{"compound": "AgBiLiNa", "space_group": "F-43m, cubic", "method": "HSE06", "average DOS within approximately ±0.2 eV of the Fermi level [states/eV per atom]": 0.009}
{"compound": "AsBeK", "space_group": "P-6m2, hexagonal", "method": "PBEsol", "volume per atom [Å³ per atom]": 22}
{"compound": "BrSSb", "space_group": "C2/m, monoclinic", "system": "under 4 GPa", "method": "DD-r2SCANH", "computed lowest direct band-gap energy E_dir [eV]": 2.327, "lab value": "BrSSb (Pnma) at ambient pressure: band gap = 2.2 eV"}
{"compound": "Au6BSn2", "space_group": "Fm-3m, cubic", "method": "PBEsol", "average DOS within approximately ±0.2 eV of the Fermi level [states/eV per atom]": 0.316}
{"compound": "Al4S2SiSn", "space_group": "I-4, tetragonal", "method": "r²SCAN", "min. optical phonon freq. at Γ (imag. as negative) [cm⁻¹]": 98.16, "average electronic part of the relative permittivity": 9.883, "n_avg (long-wavelength limit, mean over directions)": 3.144}
{"compound": "FeH2Ti2", "space_group": "I4/mmm, tetragonal", "method": "OFR2", "average DOS within approximately ±0.2 eV of the Fermi level [states/eV per atom]": 0.253}
{"compound": "MoNbW8", "space_group": "P-1, triclinic", "method": "r²SCAN", "density ρ [g/cm^3]": 17.17, "average nearest-neighbour interatomic distance [Å]": 2.739, "lattice parameter a [Å]": 5.272, "unit-cell edge length b [Å]": 5.273, "c [Å]": 6.350, "average distance d_avg from Mo to the 8 nearest atoms [Å]": 2.754}
{"compound": "As2Ga3N", "space_group": "Imm2, orthorhombic", "method": "r²SCAN", "average DOS within approximately ±0.2 eV of the Fermi level [states/eV per atom]": 0.020}
{"compound": "Se6Ti2Zr", "space_group": "R-3, rhombohedral", "system": "biaxially strained by +1.5% in the (0001) plane", "method": "r2SCAN+D3(BJ)", "remark": "without LO-TO splitting", "maximum zone-center phonon frequency (no LO-TO splitting) [cm⁻¹]": 275}
{"compound": "As2La6PSb3", "space_group": "C2/m, monoclinic", "method": "rev-vdW-DF2", "average DOS within approximately ±0.4 eV of the Fermi level [states/eV per atom]": 0.212, "alloy formation enthalpy from the R-3m parent compounds La2AsSb and La2PSb [meV atom⁻¹]": 1.148}
{"compound": "Cd4O8SiSn", "space_group": "I-4, tetragonal", "system": "lattice parameters set to Zn4SnSiO8 values", "method": "r2SCAN+D3(BJ)-ATM", "remark": "doubtful", "average electronic part of the relative permittivity": 4.042, "n_avg (long-wavelength limit, mean over directions)": 2.010}
{"compound": "Na2CuAsSe4", "space_group": "I-42m", "method": "HISS", "computed E_gap [eV]": 1.7}
{"compound": "BiNaOTe", "space_group": "P4/nmm, tetragonal", "method": "MACE-MPA-0 (machine-learned potential)", "remark": "without LO-TO splitting", "maximum zone-center phonon frequency (no LO-TO splitting) [cm⁻¹]": 397}
{"compound": "Al4Ni3Ru", "space_group": "Im-3m, cubic", "method": "rMS-RPBEl", "formation energy from the elements [eV per atom]": -0.7}
{"compound": "Au2Cs3P2Rb", "space_group": "Pm, monoclinic", "method": "WC", "formation energy from the elements [eV per atom]": -0.5}
{"compound": "In2Sb", "space_group": "P63/mmc", "system": "on the lattice of In2Bi", "method": "LDA (VWN)", "computed E_gap [eV]": 0.0}
{"compound": "As2CsMg4P", "space_group": "P4/mmm, tetragonal", "system": "biaxially strained by -1% in the (100) plane", "method": "PBEsol", "strain energy [meV atom⁻¹]": 1.133, "average in-plane stress (tensile positive) [GPa]": -0.720}
{"compound": "SSe2TeZn4", "space_group": "R3m, rhombohedral", "method": "PBEsol", "formation energy from the elements [eV per atom]": -0.4}
{"compound": "AcBrS", "space_group": "P4/nmm, tetragonal", "system": "+2.4% strain applied along the [001] axis", "method": "HSE06", "volume per atom [Å³ per atom]": 32}
{"compound": "BiCuGeTe", "space_group": "R3m, rhombohedral", "method": "LDA", "C13 [GPa]": 32.99, "C33 [GPa]": 97.80, "C44 [GPa]": 17.54, "Poisson's ratio (Hill)": 0.337, "vL (polycrystal) [km s⁻¹]": 3.430, "transverse acoustic velocity vT in polycrystalline form [km s⁻¹]": 1.701}
{"compound": "Ba2CuNiGe6", "space_group": "Amm2", "system": "at 4 GPa", "method": "r²SCAN", "lattice parameter a [Å]": 6.282, "unit-cell edge length b [Å]": 6.295, "c [Å]": 9.978, "density ρ [g/cm^3]": 7.008, "average nearest-neighbour interatomic distance [Å]": 2.595, "smallest first-neighbour distance of germanium [Å]": 2.388}
{"compound": "NiYZn4", "space_group": "P-6m2, hexagonal", "method": "HSE06", "remark": "doubtful: it includes the strain energy of another functional's geometry", "formation energy from the elements [eV per atom]": -0.4}
{"compound": "Rh5Ta3", "space_group": "Cmmm, orthorhombic", "method": "optB88-vdW", "average DOS within approximately ±0.2 eV of the Fermi level [states/eV per atom]": 0.798}
{"compound": "Cl6GeK2", "space_group": "I4/m, tetragonal", "method": "r²SCAN", "lattice parameter a [Å]": 6.886, "c [Å]": 9.906, "density ρ [g/cm^3]": 2.570, "average nearest-neighbour interatomic distance [Å]": 2.534, "smallest first-neighbour distance of chlorine [Å]": 2.305, "longest Cl–neighbour distance in the first coordination sphere [Å]": 2.312}
{"compound": "Cd2O7Sb2", "space_group": "C2/m, monoclinic", "method": "Hartree-Fock", "remark": "without LO-TO splitting", "maximum zone-center phonon frequency (no LO-TO splitting) [cm⁻¹]": 967}
{"compound": "HfFe5", "space_group": "F-43m", "method": "PBEsol", "average DOS within approximately ±0.2 eV of the Fermi level [states/eV per atom]": 0.869, "degree of spin polarisation around EF [%]": -21.84, "largest atomic spin magnetic moment [μ_B]": 2.821}
{"compound": "MgSn8", "space_group": "I4/mmm, tetragonal", "system": "lattice parameters set to MgIn8 values", "method": "PBEsol", "remark": "doubtful", "average DOS within approximately ±0.2 eV of the Fermi level [states/eV per atom]": 0.542}
{"compound": "HfRh4Zn2Ga", "space_group": "P4/mmm", "method": "PET-MAD-S 1.6 (machine-learned potential)", "C44 [GPa]": 95.15, "Poisson's ratio (Hill)": 0.305, "vL (polycrystal) [km s⁻¹]": 4.992, "transverse acoustic velocity vT in polycrystalline form [km s⁻¹]": 2.644, "Debye temperature derived from elastic moduli [K]": 362.4}
{"compound": "RbSbSr", "space_group": "P4/nmm, tetragonal", "method": "HLE17", "electron effective mass m* [m_0]": 0.28}
{"compound": "AlB4N5", "space_group": "I-4", "method": "r²SCAN", "orientationally averaged effective hole mass (harmonic average) [m_0]": 0.579}
{"compound": "Cu2NiPt", "space_group": "P4/mmm, tetragonal", "method": "LDA", "computed E_gap [eV]": 0.0}
{"compound": "ZnAg5", "space_group": "P4/mmm", "method": "PET-OMAD-S (machine-learned potential)", "C44 [GPa]": 53.89, "Poisson's ratio (Hill)": 0.347, "vL (polycrystal) [km s⁻¹]": 3.982, "transverse acoustic velocity vT in polycrystalline form [km s⁻¹]": 1.929, "Debye temperature derived from elastic moduli [K]": 255.6}